Simulation summary

r2SCAN meta-GGA run on ZrCuZnSn (space group No. 47) finished: volume per atom = 17.5 Å3/atom
r2SCAN meta-GGA run on Tl2U3OsO12 (space group No. 8) finished: volume per atom = 18.3 Å3/atom
r²SCAN+rVV10 run on Sr3GeCl2 (space group Immm) finished: volume per atom = 30.7 Å3/atom
r²SCAN+rVV10 run on CsTl2ZnBr5 (space group No. 140) finished: volume per atom = 32.7 Å3/atom
r²SCAN+rVV10 run on K2MnCr2Te6 (space group C2/m) finished: volume per atom = 30.9 Å3/atom
r2SCAN meta-GGA run on W2NiIr9 (space group No. 123) finished: volume per atom = 14.2 Å3/atom
r²SCAN+rVV10 run on C12H8Br2CuN2O5 (space group P-1) finished: volume per atom = 11.1 Å3/atom
r2SCAN meta-GGA run on Li4PN3 (space group No. 9) finished: volume per atom = 10.1 Å3/atom
r2SCAN meta-GGA run on Rb2Ga2Sb2O7 (space group P-3m1) finished: volume per atom = 19.1 Å3/atom
r2SCAN meta-GGA run on Zr2V4Fe3C3 (space group No. 15) finished: volume per atom = 12.4 Å3/atom
r2SCAN meta-GGA run on TiNi5Pt6 (space group C2/m) finished: volume per atom = 13.4 Å3/atom
r2SCAN meta-GGA run on Ag3ZnIn (space group No. 2) finished: volume per atom = 17.7 Å3/atom
r²SCAN+rVV10 run on C22H16N2O (space group No. 1) finished: volume per atom = 9.3 Å3/atom; vs lab value: volume = 9.95 Å³/atom (293 K, diffraction)
r2SCAN meta-GGA run on Ti4V2C3S3 (space group No. 15) finished: volume per atom = 12.1 Å3/atom
r2SCAN meta-GGA run on Y3Ni2In3 (space group No. 189) finished: volume per atom = 22.0 Å3/atom
r2SCAN meta-GGA run on Mg4MnNb3N8 (space group No. 166) finished: volume per atom = 10.4 Å3/atom
r2SCAN meta-GGA run on HfPt2Au (space group Pmmn) finished: volume per atom = 16.7 Å3/atom
r2SCAN meta-GGA run on Ti3CTe3 (space group No. 11) finished: volume per atom = 21.2 Å3/atom
r2SCAN meta-GGA run on MgPd2 (space group No. 12) finished: volume per atom = 15.4 Å3/atom
r²SCAN+U run on Ba2NiPuO6 (space group No. 225) finished: volume per atom = 14.2 Å3/atom
r2SCAN meta-GGA run on LaNi2SbAs (space group No. 129) finished: volume per atom = 18.7 Å3/atom
r²SCAN+U run on Tl2Pu2Br7 (space group No. 65) finished: volume per atom = 35.9 Å3/atom
r2SCAN meta-GGA run on BaCuSn2 (space group No. 63) finished: volume per atom = 27.2 Å3/atom
r2SCAN meta-GGA run on Cu3CoCr8Se16 (space group No. 115) finished: volume per atom = 20.0 Å3/atom